r2SCAN+rVV10 gives BaAl2Te4 in I422 an average volume per atom of 35.2 Å^3/atom. In the lab, BaAl2Te4 (P4/nbm) shows a volume of 34.77 Å³/atom (diffraction).